Computed values

compound; symmetry; case; theory; remark; result; expt.
CrPt; Pmma; ε_biax = -3% in the (001) plane; WC; -; magnetic moment 0.00 μB/atom; -
Cs4Pd2Te3Se; Pm; -; r²SCAN; -; computed band gap 1.22 eV; -
Ni₈Si; I4/mmm; -; MACE-MPA-0 (machine-learned potential); without LO-TO splitting; highest zone-center phonon 280 cm-1; -
C₂₆H₁₀N₄; P1̄; at p = 8 GPa; r2SCAN+rVV10; doubtful: the cell isn't fully relaxed; computed band gap 0.36 eV; -
ordered Sn₀.₅Ge₀.₅S; R3̄m; -; PET-OMAD-S (machine-learned potential); -; "shear modulus (Hill average) 28.84 GPa; Young's modulus (Hill average) 75.05 GPa; elastic constant C11 98.54 GPa; elastic constant C12 29.49 GPa; elastic constant C13 55.65 GPa; elastic constant C33 91.11 GPa"; -
Cu₂SiTe₃; Cm; Cm configuration; PET-MAD-S 1.6 (machine-learned potential); -; volume 26.2 Å³/atom; -
Pt₃W₂; I4/mmm; at the lattice parameters of V₂Pt₃; r²SCAN; -; "mean distance to the nearest neighbour 2.676 Å; mean distance from the W site to its 12 nearest neighbours 2.711 Å"; -
AuNaTe₂; C2/m; -; LDA; doubtful: it includes the strain energy of another functional's geometry; formation energy -0.38 eV/atom; -
Al₇Co₂Mn₂; C2/m; ε_biax = -1% in the (001) plane; r²SCAN; -; magnetic moment 0.59 μB/atom; -
S₂Se₂SnZr; Cm; ε_biax = +3% in the (010) plane, all other strains zero; r²SCAN; doubtful: the gap is so narrow that the bands may be crossed or inverted; computed band gap 0.14 eV; -
CsRb2MnO4; I-42m; -; HSE06; -; largest spin moment on one atom 1.659 μB; -
SnTe₂; P2₁/c; -; r2SCAN+D3(BJ); -; volume 37.1 Å³/atom; -
CrLi₂O₄Sr; I4̄2m; -; r²SCAN; -; volume 11.7 Å³/atom; -
AgIn₂NaTe₄; Pmm2; -; PBEsol; -; volume 34.9 Å³/atom; -
AgGa₂Pt₂Sc; P3̄m1; -; PET-MAD-S 1.6 (machine-learned potential); -; volume 16.3 Å³/atom; -
O₄SiTi; F4̄3m; -; G0W0+BSE; -; "binding energy of the lowest direct exciton 2.557 eV; energy of the lowest bright exciton 5.745 eV; refractive index at 589 nm with excitons 1.538"; -
ordered In₀.₈Ga₀.₂Sb; I4̄; -; LDA; without LO-TO splitting; highest zone-center phonon 205 cm-1; -
Nb₃SeTe; Cmcm; -; r2SCAN+D3(BJ); -; volume 21.0 Å³/atom; -
CaO₆V₂; P4/mmm; at the lattice parameters of CaTa₂O₆; HSE06; -; computed band gap 0.83 eV; -
CO₂; P4₂/mnm; at p = 4 GPa; r2SCAN+D3(BJ); -; volume 11.2 Å³/atom; CO2 (Pa-3) at ambient pressure: volume 14.82 Å³/atom (150 K, diffraction)
C18H4F4N4Se4; P-1; -; r2SCAN+D4; -; static dielectric constant 4.4; -
CoFeRhV; Pmmm; -; LDA; -; magnetic moment 0.23 μB/atom; -
Fe2PdNi9; P4/mmm; -; EAM (force field); -; bulk modulus 159 GPa; -
Cu₂In₂Sn₃; I4/mmm; -; r²SCAN; -; formation energy 0.19 eV/atom; -